Calculated properties

rhombohedral SnPdF₆ (space group R3̄); r2SCAN; V/N: 14.1 Å³/atom
tetragonal SnPb₂Sm (space group P4/mmm); the free ion's multiplets; free-ion μ_eff of the f ion at 300 K: 1.6 μ_B
Cs2RbAs7 (space group P1); r2SCAN; crystallographic density Dx: 3.71 g/cc; decomposition energy (negative if stable): 47 meV atom⁻¹; cohesive energy per atom: 2.67 eV atom⁻¹
rhombohedral VAlN₂ (space group R3̄m); r2SCAN; bulk elastic modulus: 274 GPa
orthorhombic Ga₂MnN₃ (space group Cmc2₁); r2SCAN; crystallographic density Dx: 5.65 g/cc; decomposition energy (negative if stable): 156 meV atom⁻¹; cohesive energy per atom: 4.35 eV atom⁻¹; total density of states (TDOS) at EF: 0.13 per eV per atom
monoclinic Cu₂O(SeO₃) (copper oxyselenite) (space group C2/m), double counting: following, kelvin: 600; PBEsol+DMFT at 600 K; magnetic-ion share of the DMFT DOS at the gap edge where that share is smaller (0 if gapless or if a wide band sets the gap): 53 %
VW4S8Cl2 (space group P-3m1); r²SCAN+rVV10; maximum local magnetic moment: 2.27 μ_B; saturation magnetic polarisation Js: 0.00 T; energetic preference for ferromagnetism over the lowest-lying alternative ordering: -297 meV per magnetic atom
tetragonal PtCo₂S₃ (space group P4₂/mmc); r²SCAN+rVV10 fit to orders, mean field; MFA antiferromagnetic transition temperature T_N by energy-mapping analysis: 571 K
hexagonal GeO₂ (germanium dioxide) (space group P6₃mc); r2SCAN; calculated band-gap energy: 4.61 eV [experimental value: GeO2 (rutile, P42/mnm): band gap 4.68 eV (10 K, optical absorption)]
orthorhombic In₄PtEu (space group Cmcm); r2SCAN; maximum local magnetic moment: 6.84 μ_B; saturation magnetic polarisation Js: 0.00 T; abs(P(EF)): 0.0 %; energetic preference for ferromagnetism over the lowest-lying alternative ordering: -10 meV per magnetic atom
orthorhombic Bi₂ScLi₃ (space group Ibam); r²SCAN+rVV10; V/N: 25.8 Å³/atom
Au2Be (space group I4/mmm); r2SCAN; bulk elastic modulus: 152 GPa
rock-salt CsF (space group Fm-3m); PBE; crystallographic density Dx: 4.40 g/cc; decomposition energy (negative if stable): -1258 meV atom⁻¹; cohesive energy per atom: 3.57 eV atom⁻¹ [experimental value: density 4.5 g/cm³ (B1), cohesive energy 169 kcal/mol, or 3.66 eV per atom (six-coordinate structure)]
Mg5As2O10 (space group P-1); PBE; net magnetization: 0.00 μ_B/atom
monoclinic Ni₂Fe₂SiP (space group P2₁/m), no spin; r2SCAN; crystallographic density Dx: 7.53 g/cc; cohesive energy per atom: 4.65 eV atom⁻¹; total density of states (TDOS) at EF: 0.733 per eV per atom
NaAu2 (space group Fd-3m); r2SCAN; shear modulus G: 31 GPa; E: 82 GPa